Computed values

We ran GGA-PBEsol on In1 O4 W1 (Cmmm) (under biaxial strain of +2% in the (001) plane) and found that its density of states within about 0.2 eV of the Fermi level is 0.218 states/eV per atom, its energy relative to the unstrained cell is 8.931 meV/atom and its mean in-plane stress, positive in tension is 5.887 GPa.
When ordered Ta<sub>0.5</sub>Nb<sub>0.5</sub>PtS<sub>3</sub>Se (Cm) is calculated with GFN1-xTB (tight binding), the volume is 17.0 Å³ per atom.
We ran GGA-PBEsol on Hf3 N3 Ti1 (R3m) (remark: without LO-TO splitting) and found that its highest zone-center phonon frequency is 583 cm⁻¹.
When 33R-SiC (R3m) (+1.5% biaxial strain in the (0001) plane) is calculated with DD-RSH-CAM (remark: doubtful: the result may have an error that comes from the set-up or the analysis), the calculated smallest direct gap is 5.369 eV. When unstrained SiC (cubic, F-43m) is measured, the smallest direct gap is 6.0 eV (300 K).
We ran r²SCAN on pyrite-type MgF<sub>2</sub> and found that its volume is 9.9 Å³ per atom. As measured, MgF2 (P42/mnm) has a volume of 10.87 Å³/atom (diffraction).
We ran LDA on ordered In<sub>0.2</sub>Ga<sub>0.2</sub>Al<sub>0.6</sub>P (R3m) and found that its formation energy is -0.49 eV per atom.
When In3AlPNSb2 (Pm) is calculated with optB88-vdW (remark: doubtful: it includes the strain energy of another functional's geometry), the energy of mixing from In3AlP2Sb2 and In3AlN2Sb2 in the Pm structure is 71.48 meV/atom.
When Bi1 F12 Mg1 Sb1 (P1) (under biaxial strain of -1.5% in the (001) plane) is calculated with PET-OMat-S+D3(BJ) (machine-learned potential) (remark: without LO-TO splitting), the highest zone-center phonon frequency is 675 cm⁻¹.
We ran GGA-PBEsol on C3 Ti2 W2 (C2/m) (remark: without LO-TO splitting) and found that its highest zone-center phonon frequency is 763 cm⁻¹.
We ran SevenNet-0 (machine-learned potential) on ordered Mg<sub>0.75</sub>Cd<sub>0.25</sub>Se (Cmmm) and found that its formation energy is -1.02 eV per atom.
When Sr2Si3Al5 (P-4m2) is calculated with GGA-PBEsol (remark: doubtful), the density of states within about 0.2 eV of the Fermi level is 0.426 states/eV per atom.
We ran r²SCAN on ordered CdGe<sub>0.5</sub>Si<sub>0.5</sub>P<sub>2</sub> (I-4) and found that its density is 4.271 g/cm³, its mean distance to the nearest neighbour is 2.344 Å, its lattice constant a is 5.728 Å, its lattice constant c is 10.65 Å and its mean distance from the P site to its 4 nearest neighbours is 2.431 Å.
We ran PET-OMAD-S (machine-learned potential) on rock-salt InN (Fm-3m) (-2.4% biaxial strain in the (110) plane, other dimensions held) and found that its energy relative to the unstrained cell is 20.48 meV/atom and its mean in-plane stress, positive in tension is -11.44 GPa.
When B3 V1 (R-3m) is calculated with PBEsol+DMFT, the largest lasting moment of a d shell in the paramagnet is 0.101 μB, the largest instantaneous moment of a d shell is 1.742 μB and the mass enhancement of the quasiparticles is 1.101.
We ran r²SCAN on ordered Cs<sub>0.5</sub>Rb<sub>1.5</sub>Se (P-4m2) (in the CsRb<sub>3</sub>S<sub>2</sub> lattice) and found that its lowest optical phonon at the zone centre (negative if imaginary) is 49.83 cm⁻¹.
When Ca1 Mg1 O2 (Pmmn) (under biaxial strain of +1.6% in the (001) plane) is calculated with r²SCAN, the lattice constant a is 3.198 Å, the lattice constant b is 4.672 Å, the lattice constant c is 6.350 Å, the density is 3.373 g/cm³, the mean distance to the nearest neighbour is 2.188 Å and the shortest distance from Ca to its first shell of neighbours is 2.313 Å.
When Ag1 Au2 Si1 (R-3m) is calculated with HSE, the formation energy is 0.12 eV per atom.
We ran HSE on Na3InI2Cl4 (P-1) (+3% biaxial strain in the (001) plane) and found that its strain normal to the (001) plane is -2.191 %.
When Se (P3<sub>1</sub>21) is calculated with vdW-DF2, the volume is 31.1 Å³ per atom. Experiment gives it a volume of 27.26 Å³/atom (diffraction).
When Au1 In2 La3 (P4/mmm) is calculated with HSE, the elastic constant C33 is 86.85 GPa, the elastic constant C44 is 31.17 GPa, the Poisson's ratio (Hill average) is 0.293, the longitudinal speed of sound in a polycrystal is 3.330 km/s, the transverse speed of sound in a polycrystal is 1.801 km/s and the elastic Debye temperature is 193.5 K.
When Au1 Cu1 Hf1 In1 (F-43m) is calculated with r²SCAN, the volume is 17.7 Å³ per atom.
We ran GGA-PBEsol on Lu3GaC2F4 (Cm) and found that its formation energy is -2.09 eV per atom.
When Ga2 S1 Se1 Te2 Zn1 (P1) (under biaxial strain of -2% in the (100) plane) is calculated with HSE, the calculated band gap is 2.19 eV.
When Hf1 N3 Nb1 Zr1 (P3m1) is calculated with GGA-PBEsol, the volume is 11.2 Å³ per atom.
When C3 Hf1 Nb1 Ta1 (P3m1) (under biaxial strain of +2.4% in the (11-20) plane) is calculated with TPSS, the density of states within about 0.2 eV of the Fermi level is 0.299 states/eV per atom.
We ran GGA-PBEsol on HfZrO4 (Pc) (+0.5% biaxial strain in the (001) plane) and found that its calculated smallest direct gap is 4.149 eV.
When ordered Mg<sub>0.25</sub>Cd<sub>0.25</sub>Zn<sub>0.5</sub>S (I-42m) is calculated with HSE, the calculated band gap is 3.17 eV.
We ran LDA on Ni3 V2 (I4/mmm) and found that its volume is 10.9 Å³ per atom.
We ran r²SCAN on CaLaPdCu (F-43m) and found that its volume is 23.2 Å³ per atom.
We ran GGA-PBEsol on CaZnGe (P63mc) (at 0.5 GPa) and found that its lattice constant a is 4.327 Å, its density is 4.962 g/cm³, its mean distance to the nearest neighbour is 2.684 Å and its mean distance from the Ge site to its 10 nearest neighbours is 2.947 Å.
We ran PET-OMat-S (machine-learned potential) on Ag3 Au1 Y2 (P4mm) and found that its formation energy is -0.50 eV per atom.
When Ba5 Mg1 S6 (C2/m) is calculated with M06, the calculated smallest direct gap is 3.976 eV.